Simulation summary

VCo2Sn (space group Fm-3m), (110) surface, 8.4 Å film by PET-OMat-S (machine-learned potential) -> E_surf 1.43 J m⁻²
BiSbTe₃ (space group Cm), freestanding sheet, number of layers: 2 by r²SCAN+D3(BJ)-ATM (remark: doubtful) -> conduction band minimum below the vacuum level 4.22 eV
Pb₂Ge₂TeSe₃ (space group Cm) by DFT-PBE -> mass per unit volume 6.475 g/cc, mean nearest-neighbour (NN) spacing 2.762 Å, unit-cell parameter a 8.744 Å, length of lattice vector b 8.559 Å, c 6.333 Å, conventional unit cell angle β 90.01 deg
Ir₂PtPdSi₄ (space group Pm), Si-site In (In_Si) (site 4 of 4), doped with 25% indium by LAK -> average DOS within approximately ±0.4 eV of the Fermi level 0.232 states/eV per atom
Cd₂ZnTe₃ (space group Imm2) by HSE06@PBE -> calculated direct gap E_g,dir 1.511 eV
Re₂Ni₄GaAl (space group C2/m), (100)-oriented surface, 3.5 Å thick by DFT-PBEsol -> E_surf 2.55 J m⁻²
GeSiO4 (space group C2221), (110) surface, 15.0 Å film by revTPSS -> conduction band minimum below the vacuum level 3.87 eV
ordered Sc₀.₅In₀.₅N (space group R3̄m), In-site Zr (Zr_In), +1.6% biaxial strain in the (0001) plane (cubic {111}), 1 in 7 substituted by DFT-PBE -> calculated largest energy gap near the Fermi level 1.569 eV, calculated occupied-unoccupied gap 0.000 eV
Ga3Te2Se, sheet by PET-OMat-S (machine-learned potential) -> mixing energy relative to isostructural GaTe and GaSe sheets 8.358 meV/atom
GeSi₃C₃Sn (space group P3m1), Ge-site Sb (Sb_Ge), 1 out of 4 by DFT (LDA) -> average DOS within approximately ±0.4 eV of the Fermi level 0.174 states/eV per atom
Co₃Ag (space group I4/mmm), (100)-oriented surface, 5.5 Å thick by PW91 (remark: doubtful: it includes the strain energy of another functional's geometry) -> E_surf 2.08 J m⁻²
MoReSe₄ (space group Cm), freestanding sheet, number of layers: 2 by revPBE -> average DOS within approximately ±0.2 eV of the Fermi level 0.428 states/eV per atom
orthorhombic nickel monogermanide (space group Pnma), (100)-oriented surface, 5.4 Å thick by DFT-PBE -> work function φ 4.45 eV
1T-SnSSe, freestanding sheet, number of layers: 4 by PBE+D3(BJ) -> mean nearest-neighbour (NN) spacing 2.642 Å, out-of-plane distance between the outermost atoms 20.87 Å, average layer-to-layer distance 5.931 Å
Cs₃P₂Cl₉ (space group P3̄m1), neutral vacancy on the P sublattice (V_P), cell size N_atoms = 28 by r²SCAN+rVV10 (remark: doubtful) -> total spin moment m_s of the cell 1 μ_B
tetragonal SrTiO3 (space group I4/mcm) by DFT-HSE06 -> calculated VBM–CBM gap 3.40 eV [expt.: band gap 3.25 eV (perovskite, single crystal, 8 K, time-gated photoluminescence)]
B20 nickel monosilicide, Ni-site Ir (Ir_Ni), 1 out of 16 by DFT-r2SCAN -> substitutional energy -0.48 eV
ordered GaSe₀.₅S₀.₅, neutral antisite S on the Se sublattice (S_Se) in a sheet, cell size N_atoms = 48 by DFT-PBE -> conduction band minimum below the vacuum level 3.73 eV
CrB-type scandium monosilicide by DFT-PBE (remark: doubtful: it includes the strain energy of another functional's geometry) -> heat of formation -0.84 eV atom⁻¹
Ag₂CuSn (space group Pmn2₁) by MACE-MPA-0 (machine-learned potential) -> arithmetic mean of the Voigt and Reuss shear moduli 17.67 GPa, Young's modulus E in the Hill approximation 49.12 GPa, Hill-averaged Poisson ratio 0.390, longitudinal sound velocity v_l (polycrystalline) 3.244 km s⁻¹, polycrystalline transverse sound velocity 1.379 km s⁻¹, θ_D from elastic constants 177.8 K
SnBi (space group Cmce), (001)-oriented surface, 9.7 Å thick by DFT-r2SCAN -> work function φ 4.07 eV
MgIn₃ (space group I4/mmm), (100)-oriented surface, 11.5 Å thick by DFT-PBE -> calculated VBM–CBM gap 0.00 eV
Al₂InGa₃As₆ (space group P31m) by PET-OMAD-S+D3(BJ) (machine-learned potential) -> heat of formation -0.26 eV atom⁻¹
MgSc4CdAl2 (space group R-3m) by DFT (LDA) -> unit-cell parameter a 4.790 Å, c 23.51 Å